Simulation summary

Formula	Symmetry	Case	Method	Remark	Result	experimental value
AsBaFMg	P4/nmm	-	r2SCAN+rVV10	-	B0 51 GPa	-
Cs3InMgSn3	Pnma	-	HSE06 hybrid DFT	-	theoretical Eg^dir 0.94 eV; theoretical band gap including spin-orbit coupling 0.89 eV	-
CoCuIn2Se5	Pc	-	r2SCAN+rVV10	-	ΔEf -0.47 eV per atom	-
Cs2Cm2O5	P-1	-	r2SCAN meta-GGA	the magnetic order is undecided	largest atomic magnetic moment 6.16 μ_B; μ_0M_s 0.03 T; magnitude of the spin polarisation P at the Fermi energy 36 %; min(E_non-FM) − EFM -3 meV per magnetic atom	-
F6GaRh	R-3	-	r2SCAN meta-GGA	-	theoretical energy gap 2.25 eV	-
As2Se5Zr	P-6m2	-	r2SCAN+rVV10	-	mean atomic volume 24.0 Å³ per atom	-
Be3P4Sb2	P2221	-	r2SCAN+rVV10	-	mean atomic volume 19.6 Å³ per atom	-
SbTaTe6V	P21/m	-	r2SCAN+rVV10	-	density ρ 7.37 g cm⁻³; ΔE vs. competing phases 120 meV/atom; cohesive energy per atom 3.70 eV per atom; DOS at the Fermi level 0.49 per eV per atom	-
F6K3Lu	P21/c	-	r2SCAN0	-	mean atomic volume 18.0 Å³ per atom	-
CrTe(331)	F-43m	-	r2SCAN meta-GGA	-	surface energy 0.24 J m-2	-
NaPbPd2	Fm-3m	-	r2SCAN+rVV10	-	B0 92 GPa	-
B2CuO4	I-4	double counting: following, bands: r2scan, kelvin: 600	r2SCAN+DMFT at 600 K, paramagnetic	-	DMFT band gap in the paramagnetic phase 4.2 eV; maximum persistent local magnetic moment along one axis in the paramagnetic state (DMFT) 0.90 μ_B; largest unscreened (instantaneous) local moment along one axis within DMFT 0.96 μ_B	B2CuO4 (tetragonal, I-42d): band gap 4.0 eV (single crystal, optical absorption)
CuMg4O10V2	P1	-	HSE06 hybrid DFT	-	ΔEf -2.40 eV per atom	-
Mg2O4S2	Imma	-	r2SCAN+rVV10	-	mean atomic volume 14.2 Å³ per atom	-
MgOSn	I4/mmm	-	r2SCAN+rVV10	-	mean atomic volume 17.1 Å³ per atom	-
B6Co21Ga2	Fm-3m	-	r2SCAN meta-GGA	-	stabilisation energy of spiral magnetic order with respect to the lowest-energy collinear order 0.0 meV per magnetic atom; canting angle from collinear alignment of the spin spiral's closest spins that rotate relative to each other 0.00 °; spin rotation per unit length along the spiral propagation direction 0 ° per nm	-
Cu3HfMnO6Sc	P6322	-	r2SCAN+U	-	density ρ 6.00 g cm⁻³; ΔE vs. competing phases 54 meV/atom	-
GaSnV2	P-6m2	-	r2SCAN meta-GGA	-	density ρ 6.33 g cm⁻³; ΔE vs. competing phases 165 meV/atom; cohesive energy per atom 3.91 eV per atom; DOS at the Fermi level 0.61 per eV per atom	-
NbSi2Zr	Pbam	-	r2SCAN meta-GGA	-	magnetic moment 0.00 μB per atom	-
MgAs2O6	P321	no spin	r2SCAN+U	-	theoretical energy gap 2.76 eV	-
CoIr2O4	Fd-3m	-	r2SCAN+U	-	density ρ 10.43 g cm⁻³; ΔE vs. competing phases 228 meV/atom	-
Cu2Lu2O5	Pna21	-	r2SCAN+U	-	maximum altermagnetic spin splitting 0.11 eV; avg. altermagnetic splitting ΔE_avg 0.011 eV; stabilization energy of the best altermagnetic state over the best non-altermagnetic state 0.3 meV per magnetic atom	-
BiSnTe3	P-31m	(0001) surface	r2SCAN+rVV10	-	ionization potential 5.14 eV	-
GeO7Ru2	P21/m	-	r2SCAN+rVV10	-	density ρ 6.24 g cm⁻³; ΔE vs. competing phases 71 meV/atom; cohesive energy per atom 4.99 eV per atom	-